BeCu2SnTe4 (I-42m, tetragonal) by LAK => density of states within about 0.4 eV of the Fermi level 0.117 states/eV per atom
Co2AlSi2 (P-3m1) by DFT (LDA) => volume 12 Å³/atom
TaMo2N3 (R32, rhombohedral) by optB88-vdW => density of states within about 0.2 eV of the Fermi level 0.541 states/eV per atom
Al3NPAs (Imm2, orthorhombic) by DFT-PBEsol => bulk modulus 102 GPa
NaMg2InSeS3 (Cm, monoclinic) by PET-OMAD-S (machine-learned potential) => transverse speed of sound in a polycrystal 2.003 km/s, elastic Debye temperature 229.4 K
Mo2RuNi (Pmmm) by DFT-PBEsol => volume 14 Å³/atom
B2NP (P3m1, trigonal), at 8 GPa by DFT-r2SCAN => lowest optical phonon at the zone centre (negative if imaginary) 283.6 cm⁻¹
Na2OsZnC6N6 (Fm-3m, cubic) by DFT-r2SCAN => onset of strong absorption (10 per μm) 4.905 eV, reflectance at 589 nm 8.644 %, refractive index at 589 nm 1.833, extinction coefficient at 589 nm 0.000, refractive index at 193 nm 1.205, extinction coefficient at 193 nm 0.783
MgHfAg2 (Fm-3m) by LAK => energy of formation 0.1 eV/atom
HfNiP (P-6m2, hexagonal), +2.4% biaxial strain in the (0001) plane by DFT-r2SCAN => strain normal to the (0001) plane -2.264 %
Ti2NbAl5 (Pmmm, orthorhombic) by DFT-r2SCAN => phonon-limited resistivity at 300 K 14 μΩ cm
LiCaZrAu (F-43m, cubic) by PET-OMAD-S+D3(BJ) (machine-learned potential) (remark: without LO-TO splitting) => top optical phonon 343 cm-1
HfCl4 (I-42m, tetragonal), on the lattice of TiCl4 by HSE06+D3 => calculated band gap 6.2 eV
Mg2CdZnS4 (Amm2, orthorhombic) by DFT-PBEsol => highest zone-centre vibration of the computed cell 358.1 cm⁻¹
BaLaS2F (P4/nmm, tetragonal), +1% biaxial strain in the (100) plane by DFT-r2SCAN => energy relative to the unstrained cell 1.573 meV/atom, mean in-plane stress, positive in tension 0.965 GPa
CaNiGeSi2 (I4mm) by WC => density of states within about 0.2 eV of the Fermi level 0.285 states/eV per atom
BeMg2CdTe4 (P-42m, tetragonal) by DFT-PBEsol => bulk modulus 42 GPa
Li4Se3S (P3m1, trigonal), +1.8% shear strain between [0001] and [11-20] by MACE-MPA-0 (machine-learned potential) (remark: without LO-TO splitting) => top optical phonon 312 cm-1
MgInAl (Imma, orthorhombic) by PET-OMAD-S (machine-learned potential) (remark: without LO-TO splitting) => top optical phonon 387 cm-1
MgAl2O4 spinel (Fd-3m, cubic), +1.2% uniaxial strain along [111] by RS-DDH => calculated band gap 8.7 eV
2H-WSe2, -1% uniaxial strain along [0001] by r2SCAN+rVV10 => volume 21 Å³/atom; vs observed: unstrained WSe2 (P63/mmc): volume 20.26 Å³/atom (diffraction)
Rb2TeO3 (P321, trigonal) by DFT-HSE06 (remark: without LO-TO splitting) => top optical phonon 789 cm-1
PoCl (C2/m, monoclinic) by r2SCAN+D3(BJ) => energy of formation -0.6 eV/atom
rock-salt TaC (Fm-3m, cubic), +0.75% shear strain between [001] and [110] by DFT-r2SCAN (remark: doubtful) => phonon-limited resistivity at 300 K 20 μΩ cm; vs observed: unstrained TaC (fcc, Fm-3m): resistivity 30 μΩ cm (pyrolytic deposit)